First-principles data

When Na3FeB4O9 (P21/m) is calculated with r²SCAN+U, the max. atomic-sphere spin moment m<sub>s</sub> is 3.79 μ_B.

When RbOsSbO6 (Imma) is calculated with DFT-r2SCAN, the max. atomic-sphere spin moment m<sub>s</sub> is 0.73 μ_B, the average spin splitting within 1 eV below the valence band maximum is 0.030 eV, the mean spin splitting ⟨ΔE<sub>s</sub>⟩ of the empty bands (lowest 1 eV) is 0.070 eV and the maximum current spin polarization is 62 %.

We ran DFT-r2SCAN on Sc<sub>6</sub>PS<sub>2</sub> (C2/m) and found that its max. atomic-sphere spin moment m<sub>s</sub> is 0.16 μ_B.

We ran DFT-r2SCAN on TiV<sub>3</sub>N<sub>4</sub> (Pm-3m) and found that its max. atomic-sphere spin moment m<sub>s</sub> is 1.34 μ_B.

We ran DFT-r2SCAN on LuCo<sub>4</sub>B<sub>4</sub> (P4<sub>2</sub>/nmc) and found that its max. atomic-sphere spin moment m<sub>s</sub> is 0.61 μ_B and its energy by which the best altermagnetic configuration is favored over the best non-altermagnetic one is -28 meV per magnetic atom.

We ran DFT-r2SCAN on Zr<sub>4</sub>FeAl (P4/mcc) and found that its max. atomic-sphere spin moment m<sub>s</sub> is 2.19 μ_B.

We ran DFT-r2SCAN on Ta<sub>2</sub>Nb<sub>5</sub>Fe (Pbam) and found that its max. atomic-sphere spin moment m<sub>s</sub> is 2.02 μ_B, its average spin splitting within 1 eV below the valence band maximum is 0.023 eV, its mean spin splitting ⟨ΔE<sub>s</sub>⟩ of the empty bands (lowest 1 eV) is 0.028 eV and its energy by which the best altermagnetic configuration is favored over the best non-altermagnetic one is 3.3 meV per magnetic atom.

We ran DFT-r2SCAN on Ta2MoB6 (P6/mmm) and found that its max. atomic-sphere spin moment m<sub>s</sub> is 0.31 μ_B.

When double perovskite Ca<sub>2</sub>ScOsO<sub>6</sub> is calculated with DFT-r2SCAN, the max. atomic-sphere spin moment m<sub>s</sub> is 1.35 μ_B, the average spin splitting within 1 eV below the valence band maximum is 0.017 eV, the mean spin splitting ⟨ΔE<sub>s</sub>⟩ of the empty bands (lowest 1 eV) is 0.016 eV and the energy by which the best altermagnetic configuration is favored over the best non-altermagnetic one is 0.0 meV per magnetic atom.

When CsMn<sub>2</sub>V<sub>2</sub>O<sub>7</sub>Cl (Pma2) is calculated with r²SCAN+U, the max. atomic-sphere spin moment m<sub>s</sub> is 4.14 μ_B and the energy by which the best altermagnetic configuration is favored over the best non-altermagnetic one is -6.0 meV per magnetic atom.

We ran DFT-r2SCAN on La<sub>2</sub>CoSi<sub>2</sub> (C2/m) and found that its max. atomic-sphere spin moment m<sub>s</sub> is 1.38 μ_B.

When CaMn<sub>2</sub>Bi<sub>2</sub> (P-3m1) is calculated with r²SCAN+rVV10, the max. atomic-sphere spin moment m<sub>s</sub> is 4.31 μ_B. Experiment gives it an ordered moment of 3.85 μB (for Mn, at 5 K, by neutron diffraction, on a powder).

When Fe<sub>4</sub>BiSb<sub>12</sub> (Im-3) is calculated with DFT-r2SCAN, the max. atomic-sphere spin moment m<sub>s</sub> is 1.90 μ_B and the energy by which the best altermagnetic configuration is favored over the best non-altermagnetic one is -17 meV per magnetic atom.

When LaVSn (P4/nmm) is calculated with DFT-r2SCAN, the max. atomic-sphere spin moment m<sub>s</sub> is 2.80 μ_B.

When Ta<sub>4</sub>Cr<sub>2</sub>Al<sub>3</sub>C<sub>3</sub> (C2/c) is calculated with DFT-r2SCAN, the max. atomic-sphere spin moment m<sub>s</sub> is 1.93 μ_B and the energy by which the best altermagnetic configuration is favored over the best non-altermagnetic one is -105 meV per magnetic atom.

When NbFePt<sub>6</sub> (P4/mmm) is calculated with DFT-r2SCAN, the max. atomic-sphere spin moment m<sub>s</sub> is 3.58 μ_B.